DFT results

With rVV10, we obtain for Mo2TiS5Se [Cm] a volume per atom of 19 Å^3/atom.
With PBEsol, we obtain for InBiO4 [P2/c] (+1.5% biaxial strain in the (001) plane) a volume per atom of 13 Å^3/atom.
Calculations on orthorhombic tridymite (SiO2) [C222_1] with r2SCAN yield a volume per atom of 15 Å^3/atom. When it is measured, the volume is 15.08 Å³/atom (diffraction).
With r2SCAN+D3(BJ), we obtain for TaRu7 [P-6m2] a volume per atom of 14 Å^3/atom.